{"formula": "BaCaAlF7", "sg": "P-421m", "xc": "r²SCAN", "magnetic moment [μB per atom]": 0.00}
{"formula": "MnFe6PtN2", "sg": "P4/mmm", "xc": "r²SCAN", "volume [Å³ per atom]": 11.3}
{"formula": "K6BeMoO4F6", "sg": "R3m", "xc": "HSE", "calculated least direct gap [eV]": 6.57}
{"formula": "AlBO3", "sg": "P213", "xc": "HSE", "calculated band gap [eV]": 7.44}
{"formula": "CsMnCl3", "sg": "R-3m", "xc": "r²SCAN+U", "volume [Å³ per atom]": 28.5, "experiment": "volume = 27.94 Å³/atom (diffraction)"}
{"formula": "LaMnSbO", "sg": "P4/nmm", "xc": "r²SCAN+rVV10", "volume [Å³ per atom]": 21.3}
{"formula": "Mn4Ru2TlTe2", "sg": "P4/nmm", "xc": "r²SCAN", "formation energy [eV per atom]": -0.26}
{"formula": "LiF", "sg": "Fm-3m", "xc": "HSE", "calculated least direct gap [eV]": 11.67, "experiment": "band gap = 13.6 eV (direct)"}
{"formula": "CsCl-type CoSi", "sg": "Pm-3m", "xc": "r²SCAN", "density [g/cm³]": 6.85, "energy above competing phases [meV/atom]": 154, "cohesive energy [eV/atom]": 5.02, "states at Fermi level [per eV per atom]": 0.29, "experiment": "CoSi (P213): density = 6.582 g/cm³ (X-ray)"}
{"formula": "scheelite SrWO4", "sg": "I41/a", "xc": "HSE", "calculated least direct gap [eV]": 6.07}
{"formula": "NdMnSi", "sg": "P4/nmm", "xc": "r²SCAN", "strain at the best match to Fe(001) that keeps its symmetry [%]": 1.8, "smallest cell that fits Fe(001) within 2% [Å²]": 16, "strain at the best simple match to Fe(001) that keeps its symmetry [%]": 1.8, "strain at the best simple match to Fe(001) [%]": 1.8}
{"formula": "NdCrO3", "sg": "Pnma", "xc": "r²SCAN", "density [g/cm³]": 7.05, "energy above competing phases [meV/atom]": -115, "experiment": "density = 7.088 g/cm³ (perovskite, from unit-cell volume)"}
{"formula": "BaGdFe2O5", "sg": "P4/mmm", "xc": "r²SCAN", "strain at the best match to Fe(001) that keeps its symmetry [%]": 3.2, "smallest cell that fits Fe(001) within 2% [Å²]": 140, "strain at the best simple match to Fe(001) that keeps its symmetry [%]": 3.2, "strain at the best simple match to Fe(001) [%]": 3.2}
{"formula": "Sr2Mn3FeAs4", "sg": "P3m1", "xc": "GGA-PBE", "magnetic moment [μB per atom]": 0.10}
{"formula": "B2 NiAl", "sg": "Pm-3m", "xc": "r²SCAN", "work of adhesion to sapphire(0001) by r2SCAN [J/m²]": 1.63, "energy of the interface with sapphire(0001) by r2SCAN [J/m²]": 2.42, "wetting ratio with sapphire(0001) by r2SCAN": 0.38}
{"formula": "LaMnSiF", "sg": "P4/nbm", "xc": "r²SCAN", "largest atomic moment [μB]": 3.52, "magnetisation [T]": 0.00, "size of the spin polarisation at Fermi level [%]": 0.0, "lead of parallel spins over the best other order [meV per magnetic atom]": -154}
{"formula": "Ba2SrAlO4F", "sg": "P4/nmm", "xc": "HSE", "calculated band gap [eV]": 4.10}
{"formula": "Ag2FeF6", "sg": "P42/m", "xc": "r²SCAN+U", "largest atomic moment [μB]": 4.04, "magnetisation [T]": 0.00, "lead of parallel spins over the best other order [meV per magnetic atom]": -71}
{"formula": "MnCo5BeSi", "sg": "P4/mmm", "xc": "r²SCAN", "largest atomic moment [μB]": 3.10, "magnetisation [T]": 1.38, "size of the spin polarisation at Fermi level [%]": 69, "lead of parallel spins over the best other order [meV per magnetic atom]": 111}
{"formula": "MnAs", "sg": "P63/mmc", "xc": "r²SCAN", "density [g/cm³]": 6.03, "energy above competing phases [meV/atom]": 30, "cohesive energy [eV/atom]": 3.47, "states at Fermi level [per eV per atom]": 0.30, "experiment": "MnAs (phase not stated): density = 6.18 g/cm³ (hexagonal)"}
{"formula": "LiFeO2", "sg": "P-4n2", "xc": "r²SCAN+U", "largest atomic moment [μB]": 3.95, "magnetisation [T]": 0.00, "lead of parallel spins over the best other order [meV per magnetic atom]": -196, "experiment": "LiFeO2 (tetragonal, I41/amd): ordered moment = 4.5 μB (for Fe, 77 K)"}
{"formula": "Ba2AlF7", "sg": "P42/m", "xc": "HSE", "calculated least direct gap [eV]": 8.64}
{"formula": "Ag6Mo2O7ClF3", "sg": "P3m1", "xc": "r²SCAN", "formation energy [eV per atom]": -1.40}
{"formula": "SrZn(CO3)2", "sg": "P-4n2", "case": "species: CO2, start: crystal", "xc": "r²SCAN", "mass that the first step gives off as CO2 [%]": 16.1}